Compound & Space group & System & Method & Remark & Bulk modulus K [GPa] & measured \\
\hline
Ca2AlGaN2 & P4mm & - & SevenNet-0 (machine-learned potential) & - & 69 & - \\
orthorhombic VMnIrNi & Pmmm & - & r2SCAN & doubtful & 195 & - \\
tetragonal iron mononitride & I4/mmm & - & PBEsol & - & 250 & FeN (P63/mmc): bulk modulus 185 GPa (single crystal, single-crystal synchrotron XRD in a diamond anvil cell) \\
tetragonal LuCo$_{2}$As$_{2}$ & I4/mmm & - & SevenNet-l3i5 (machine-learned potential) & - & 133 & - \\
Cd3BiCl3 & Pm & - & PBEsol & doubtful: the cells may differ in a second way, such as a distortion that only some of them made, so their differences needn't come from the stated change & 15 & - \\
Al5N2PAs2 & Imm2 & - & PET-MAD-S 1.6 (machine-learned potential) & - & 104 & - \\
Cd5MgS5Te & P3m1 & - & MACE-MPA-0 (machine-learned potential) & - & 46 & - \\
3R-calcium disilicide & - & - & PBEsol & - & 65 & - \\
tetragonal Fe$_{7}$Pd & I4/mmm & - & SevenNet-0 (machine-learned potential) & - & 163 & - \\
tetragonal Gd$_{2}$Pt$_{5}$Si$_{2}$ & P4/mmm & - & SevenNet-0 (machine-learned potential) & - & 162 & - \\
rhombohedral Mg$_{2}$RhAl$_{3}$ & R$\bar{3}$m & external pressure of 10 GPa & HSE06 & - & 139 & - \\
Nb2Mo5 & I4/mmm & - & PBEsol & - & 252 & - \\
monoclinic Sr$_{2}$Ba$_{2}$Mg$_{2}$P$_{2}$BiSb & Cm & - & PET-MAD-S 1.6 (machine-learned potential) & - & 36 & - \\
Zn4Pb3SiAs8 & C2 & - & PET-OMAD-S (machine-learned potential) & - & 55 & - \\
hexagonal CaAl$_{2}$As$_{2}$ & P6$_{3}$/mmc & - & r2SCAN & - & 65 & - \\
trigonal BaFeSO$_{6}$ & P312 & - & r2SCAN & - & 127 & - \\
trigonal Ta$_{6}$PdSn & P3 & - & PET-OMAD-S (machine-learned potential) & - & 189 & - \\
Zn3HgSSe3 & Pm & - & Stillinger-Weber (force field) & - & 71 & - \\
rhombohedral CdBe$_{2}$S$_{2}$Se & R3m & - & PET-OMAD-S (machine-learned potential) & - & 69 & - \\
hexagonal PuAu$_{5}$ & P6/mmm & - & PBEsol & - & 132 & - \\
C10H10F2CdN6O2 & P-1 & - & rVV10 & - & 22 & - \\
CaPd5AlGa & Cmcm & - & PET-OMAD-S (machine-learned potential) & - & 125 & - \\
monoclinic ScZrFeGe$_{2}$ & C2/m & - & PBEsol & - & 139 & - \\
In3AlP2As2 & P3m1 & - & PET-MAD-S 1.6 (machine-learned potential) & - & 64 & - \\